DFT results

PdSn [Pm-3m, cubic] | DFT-r2SCAN | formation enthalpy: -0.29 eV/atom
CaCu3Ni4O12 [Im-3, cubic] | r2SCAN+DMFT at 600 K | smaller of the magnetic-ion shares of the valence and conduction band edge states in DMFT, taken as 0 when no gap exists or a wide band sets it: 0.00 %
Ta4AlC3 MAX phase | OFR2 | bulk modulus B: 247 GPa; vs experiment: bulk modulus = 261 GPa (powder, anvil cell compression)
V3Ru4Si [R-3m, rhombohedral] | r2SCAN with spin-orbit coupling in second variation | orbital moment mL of the most magnetic atom calculated with r²SCAN: 0.004 μ_B